Simulation summary

According to HSE06 hybrid DFT, YAlF6 (space group R-3) has a calculated bandgap energy of 9.9 eV. At the r2SCAN+rVV10 level, Mg3ZrN (space group P3m1) shows a calculated bandgap energy of 0.0 eV. At the HSE06 hybrid DFT level, CaSiHF7 (space group Cm) shows a calculated bandgap energy of 9.7 eV. In the lab, K2SnAs2S6 (P-3) shows an optical gap of 1.89 eV (at an unstated temperature, by diffuse reflectance, on a powder). According to HSE06 hybrid DFT, K2SnAs2S6 (space group P-3) has a calculated bandgap energy of 1.8 eV. At the r2SCAN+rVV10 level, KAs2O3I (space group R3m) shows a calculated bandgap energy of 3.5 eV. At the HSE06 hybrid DFT level, KBr2Cl (space group P4/mmm) shows a calculated bandgap energy of 2.8 eV. According to G0W0 with spin-orbit coupling, SD-Li2PO2N has a calculated bandgap energy of 9.0 eV. According to HSE06 hybrid DFT, NaCuSn4Te5 (space group I-4) has a calculated bandgap energy of 0.7 eV.